PtPd2 [I4/mmm] by r2SCAN -> lowest optical phonon at the zone centre (negative if imaginary) 112.5 cm⁻¹
α-tellurium dioxide, uniaxially strained by -3.6% along [110], zero transverse strain by PBEsol -> lowest optical phonon at the zone centre (negative if imaginary) 56.99 cm⁻¹, mean electronic relative permittivity 6.326, long-wavelength refractive index (mean over directions) 2.515 [expt.: unstrained TeO2 (P41212): refractive index 2.27 (at 633 nm); unstrained TeO2 (alpha, tetragonal paratellurite, P41212): electronic permittivity 5.38 (single crystal, along c, 300 K, FT-IR reflectance)]
MnCo2Ni [P4/mmm] by MACE-MPA-0 (machine-learned potential) -> lowest optical phonon at the zone centre (negative if imaginary) 163.2 cm⁻¹
wurtzite cadmium sulfide by PBE -> lowest optical phonon at the zone centre (negative if imaginary) 44.54 cm⁻¹